DFT results

PBE0@PBE gives MoSeTe in P63mc a calculated band gap of 1.59 eV.
r2SCAN0 gives rock-salt YbS in Fm-3m a calculated minimum direct energy gap of 1.964 eV.
LDA gives wurtzite BN an average volume per atom of 5.8 Å^3/atom. Experimentally, BN (F-43m) has a volume of 5.91 Å³/atom (diffraction).
PBEsol predicts that TlGeI3 in R3m has an effective mass of electrons of 0.16 m₀.